Calculated properties

[PBEsol] tetragonal TiV4RuAg2 in P4/nmm: bulk modulus B = 170 GPa
[G0W0 with spin-orbit coupling] Zn4SeS3 in P-43m: computed band gap = 3.30 eV
[r2SCAN] hexagonal Sc6RuPd2 in P-62m: formation energy per atom = -0.55 eV per atom
[r2SCAN+rVV10] triclinic Sb3(AsN2)(N3)8 in P-1: magnetization M = 0.00 μ_B/atom
[r2SCAN+U+rVV10] orthorhombic NaNi2CoO4 in Cmmm: computed band gap = 2.81 eV
[r2SCAN] orthorhombic Ti2CuAuSi2 in Pmn21: magnetization M = 0.00 μ_B/atom
[r2SCAN] tetragonal LaPt2Si(101) slab in I41/amd: surface energy = 1.21 J/m²
[r2SCAN] orthorhombic Au5Zn(010) slab in Cmmm: surface energy = 0.97 J/m²
[r2SCAN] orthorhombic LaYSiPoO4 in Pbcm: mass density = 6.85 g/cc, cohesion energy = 6.40 eV per atom
[r2SCAN] tetragonal MnGeO4 in P4/m: magnetization M = 0.00 μ_B/atom
[r2SCAN] Ca3Y2Ge5 in Cmcm, (010) surface, another cut: surface energy = 0.54 J/m²
[the study of a defect (r2SCAN, against HSE06's band edges)] rhombohedral NiGe64 in R-3m, H interstitial (H_{i}): formation energy of the defect with the Fermi level at mid-gap, under growth conditions that favour it = 1.65 eV
[r2SCAN] hexagonal Zr3C2Te(0001) slab in P63/mmc: WF = 4.69 eV
[HSE06] γ-LiAlO2: volume = 10.4 Å^3/atom; vs experiment: volume = 10.52 Å³/atom (diffraction)
[r2SCAN] orthorhombic NaMg2Zr2TaN6(001) slab in Fddd: surface energy = 1.24 J/m²
[HSE06] Sc3InS6 in R3: volume = 21.4 Å^3/atom